First-principles data

r2SCAN meta-GGA predicts that the orthorhombic RuRhCoAl₃(010) surface [Amm2] (d_slab = 4.1 Å) has a WF of 4.79 eV.
r2SCAN meta-GGA gives the (100) surface of ThPt2Si2 [P4/nmm] (6.4 Å film) a specific surface energy of 1.57 J/m^2.
DFT-LDA predicts that 3R-MoSSe [R3m] has a me* of 0.59 m_e.
LDA (VWN) gives Fe substituting for Co in NbCoPb [Imm2] (under +3% of biaxial strain in the (110) plane, 25% Fe) a total spin magnetic moment of the cell of 0.938 Bohr magnetons and a largest atomic spin magnetic moment of 0.979 Bohr magnetons.
DFT (PBE) gives rhombohedral La₄HfZr₂O₁₂ [R3̄] a me* of 1.38 m_e.
PET-OMat-S (machine-learned potential) predicts that Heusler LuCu2In [Fm-3m] has a mean atomic volume of 17.4 A^3/atom. In the lab, it shows a volume of 17.24 Å³/atom (diffraction).
rev-vdW-DF2 predicts that niobium substituting for tantalum (Nb_Ta) (next to 6 Te) in hexagonal TaSTe [P6̄m2] (12.5% Nb-doped) (remark: doubtful: the cells may differ in a second way, such as a distortion that only some of them made, so their differences needn't come from the stated change) has a cell length a of 3.421 Å, a unit cell dimension c of 13.31 Å, a ⟨d⟩ from the doped site to its 6 NNs of 2.824 Å and a volume change per atom of 0.055 %.
r²SCAN+D3(BJ)-ATM gives a neutral aluminum vacancy defect (Vac_Al) (site 1 of 2) in triclinic ordered AlTa₀.₅Nb₀.₅N₂O [P1] (30 atoms per supercell, pure elements as reference) (remark: doubtful: it includes the strain energy of another functional's geometry) a formation enthalpy of 11.05 eV.